DFT results

| formula | symmetry | system | theory | remark | result | measured |
|---|---|---|---|---|---|---|
| Ag6AsPS8 | Pm, #6 | - | PBEsol | - | cell volume per atom 21.2 Å^3/atom | - |
| La4Tl3 intermetallic | R-3, #148 | - | PET-MAD-S 1.6 (machine-learned potential) | - | lowest q = 0 optical phonon frequency ν_opt (minus sign if imaginary) 28.51 cm⁻¹ | - |
| Ag5Zn3 | Cmmm | - | PBEsol | - | cell volume per atom 15.6 Å^3/atom | - |
| TmMn2Ge2 (thulium manganese germanide) | I4/mmm, #139 | +1.5% biaxial strain parallel to (110) | PBEsol | - | electronic density of states near the Fermi level (within about 0.2 eV) 2.350 states/eV per atom; electron spin polarization in an energy window around EF -79.97 %; maximum local spin moment 2.090 μ_B; strain energy Es 4.783 meV/atom; avg. in-plane stress (+ = tension) 3.406 GPa | unstrained TmMn2Ge2 (I4/mmm): ordered moment = 6.63 μB (polycrystal, for Tm, 2 K, neutron powder diffraction) |
| GeSnSTe | P4/mmm | - | PBEsol | - | ΔEf -0.11 eV/atom | - |
| Cu2ZnIn2S5 (copper zinc indium sulfide) | Cm, #8 | - | r²SCAN | doubtful: it includes the strain energy of another functional's geometry | ΔEf -0.70 eV/atom | - |
| chalcopyrite LiInSe2 | - | - | PBEsol | - | ΔEf -0.84 eV/atom | - |
| V8W intermetallic | I4/mmm, #139 | - | PET-OMAD-S (machine-learned potential) | - | cell volume per atom 13.3 Å^3/atom | - |
| Ni2Co3RuSi4 (nickel cobalt ruthenium silicide) | Fmm2, #42 | - | PBEsol | - | ΔEf -0.50 eV/atom | - |
| CS14 | R-3m | - | r2SCAN+D3(BJ)-ATM | - | calculated E_gap 2.58 eV | - |
| Cr6FePd5 | Immm | - | PBEsol | doubtful | theoretical density 9.420 g/cm3; mean NN distance 2.564 Å; lattice constant a 3.744 Å; cell parameter along the b axis 7.527 Å; unit-cell edge length c 11.26 Å; mean Pd-site bond distance (CN = 8) 2.644 Å | - |
| Sc2Ru3Co intermetallic | R-3m, #166 | -1% axial strain in the [0001] direction | WC | - | electronic density of states near the Fermi level (within about 0.2 eV) 0.913 states/eV per atom; electron spin polarization in an energy window around EF -22.77 %; maximum local spin moment 0.652 μ_B | - |
| CrCu5 | Cmmm | - | LDA | - | net spin moment 0.58 μB/atom | - |
| IrCo3 | C2/m | - | PBEsol+DMFT | - | largest long-lived d-shell local moment in the paramagnetic state 0.713 μ_B; largest unscreened (instantaneous) d-shell local moment 1.631 μ_B; quasiparticle mass enhancement 2.040 | - |
| KIrSe2 (potassium iridium selenide) | R-3m, #166 | same cell size and shape as KIrS2 | HSE06 | - | bulk modulus B0 114 GPa | - |
| Cu2GaScS4 | I-4 | - | r²SCAN | - | cell volume per atom 19.7 Å^3/atom | - |
| Ti2CoAl5 intermetallic | P4/mmm, #123 | - | PBEsol | - | element-resolved orbital moment for the most magnetic element 0.048 μ_B; νH 0.233; longitudinal wave velocity of the polycrystalline aggregate 7.516 km s⁻¹; polycrystalline transverse sound velocity 4.437 km s⁻¹; elastic Debye temperature θD 599.7 K | - |
| Cr2O (chromium oxide) | Pbcn, #60 | same cell size and shape as Cr2N | PBEsol+DMFT | - | calculated E_gap 0.00 eV | - |
| Ag2CdSiSe4 | Pmn21 | - | PBEsol | - | E_onset (α = 10 μm⁻¹) 2.245 eV; reflectance at 589 nm 29.01 %; refractive index at 589 nm 3.289; extinction coefficient κ (λ = 589 nm) 0.368; refractive index at 193 nm 1.902; extinction coefficient κ (λ = 193 nm) 1.893 | - |
| Fe3Ni | Immm | - | mBEEF | doubtful: it includes the strain energy of another functional's geometry | ΔEf -0.05 eV/atom | - |
| Pt3CuGe6 | R-3m | +2% uniaxial strain along [0001] | PBEsol | - | electronic density of states near the Fermi level (within about 0.2 eV) 0.346 states/eV per atom; strain energy Es 3.394 meV/atom; uniaxial tensile stress (negative in compression) 3.145 GPa | - |
| Sr4Bi2S (strontium bismuth sulfide) | I4/mmm, #139 | - | TM | doubtful: it includes the strain energy of another functional's geometry | ΔEf -1.23 eV/atom | - |
| PtCu3 intermetallic | P4/nmm, #129 | +2.4% biaxial strain parallel to (001) | PBEsol | doubtful | strain energy Es 3.758 meV/atom | - |
| ordered Hf0.5Zr0.5IrCoIn | P-4m2, #115 | - | SevenNet-0 (machine-learned potential) | - | bulk modulus B0 174 GPa | - |